Computed values

NbW3Mo2C3 (P3m1) by PET-MAD-S 1.6 (machine-learned potential) → softest optical mode frequency at q = 0 (negative if unstable) 51.09 cm^-1
AuCaBi (F-43m) by r²SCAN → softest optical mode frequency at q = 0 (negative if unstable) 85.20 cm^-1
Cd4Zn2STe5 (P3m1) by r²SCAN → softest optical mode frequency at q = 0 (negative if unstable) 19.48 cm^-1
NiAuSn (I4/mmm), -1.5% strain applied along the [100] axis by r²SCAN → softest optical mode frequency at q = 0 (negative if unstable) 59.25 cm^-1
tetradymite-type Sb2SeTe2 (R-3m), +4.5% shear strain between [1-100] and [0001] by LDA → softest optical mode frequency at q = 0 (negative if unstable) 46.58 cm^-1
Hf2Ti3Ir (R-3m) by HSE06 → softest optical mode frequency at q = 0 (negative if unstable) 90.27 cm^-1
α′-CoFe, -2.4% isotropic strain within the (110) plane by MACE-MPA-0 (machine-learned potential) → softest optical mode frequency at q = 0 (negative if unstable) 216.4 cm^-1
SrNi2Si2 (I4/mmm) by PBEsol → softest optical mode frequency at q = 0 (negative if unstable) 121.7 cm^-1
Li2O (Fm-3m), +3% strain applied along the [001] axis by BLYP → softest optical mode frequency at q = 0 (negative if unstable) 391.8 cm^-1, average electronic part of the relative permittivity 2.775, directionally averaged long-wavelength refractive index 1.666, Δn (ne − no) -0.001 [lab value: unstrained Li2O (Fm-3m): electronic permittivity 2.68 (infrared reflectivity); unstrained Li2O (antifluorite (C1), Fm-3m): refractive index 1.644 (at 589 nm)]
Sr2IrH5 (I4mm), +3.6% strain applied along the [001] axis by LDA → softest optical mode frequency at q = 0 (negative if unstable) 112.5 cm^-1
VRuCo2 (P4/mmm) by r²SCAN → softest optical mode frequency at q = 0 (negative if unstable) 179.3 cm^-1
GaInSb2Te6 (Imm2) by PBEsol → softest optical mode frequency at q = 0 (negative if unstable) 28.65 cm^-1
In2GaF5 (I4mm), +1% strain applied along the [110] axis by rVV10 → softest optical mode frequency at q = 0 (negative if unstable) 35.25 cm^-1
NaLiBe2Bi2 (P-3m1) by PBEsol → softest optical mode frequency at q = 0 (negative if unstable) 23.14 cm^-1
NiAg2Sn2 (P-6m2) by HSE06 → softest optical mode frequency at q = 0 (negative if unstable) 72.69 cm^-1
Ba2Au4ZnGaIn2 (C222), +2% biaxial strain in the (001) plane by r²SCAN → softest optical mode frequency at q = 0 (negative if unstable) 24.04 cm^-1